Simulation summary

formula, space group, system, lab value, method, remark, ionization potential [eV]
LiPS₃(110) slab, C2/m, 22.5 Å film, -, PBE0@PBE, -, 7.49
Ga₂S₃(112̄0) slab, R3̄c, 6.2 Å film, -, r2SCAN+D3(BJ), -, 6.46
chalcopyrite CuInS₂(110) slab, -, 7.9 Å film, CuInS2 (I-42d): ionisation energy = 5.05 eV, PBE, -, 5.11
AlSb(110) slab, -, 15.4 Å film, ionisation energy = 5.22 eV ((110) face), PBE, -, 4.81
TlAlPAs(112̄0) slab, P3m1, 8.2 Å film, -, HSE06+D3(BJ), -, 5.48
BaS, -, "(110) slab, about 11 Å thick, with Ca for the outermost Ba", -, PBE, -, 4.49
zinc-blende Si₀.₅Ge₀.₅(110) slab, -, "11.8 Å film, hydrogen-capped", -, LDA, -, 4.55
ZnSn2O5, Cmcm, "(001) surface, 10.4 Å film", -, PBEsol+U, -, 6.68
Bi3SbSeTe5, Cm, "sheet, 1 layer", -, r2SCAN+rVV10, doubtful, 5.62
Cd₂HgSTe₂(010) slab, Imm2, 8.9 Å film, -, WC, -, 5.20
MgSn2O3, C2/m, "sheet, 2 layers", -, PBE+D3, -, 4.33
TiO₂-II(001) slab, -, 7.3 Å film, "TiO2 (P42/mnm): ionisation energy = 7.36 eV (single crystal, (001) face, photoelectron spectroscopy)", HSE06, -, 7.64
In₄AlGaAs₆(010) slab, Cm, 12.6 Å film, -, r2SCAN, -, 5.08
Al₄N₃F₃(100) slab, C2, 4.1 Å film, -, PBE, -, 4.42
CuPt-ordered Ga₀.₅Al₀.₅As(112̄0) slab, -, 10.1 Å film, -, HSE06@PBE, -, 5.49
ordered InP₀.₅Sb₀.₅(112̄0) slab, R3m, 8.8 Å film, -, PBE, -, 4.71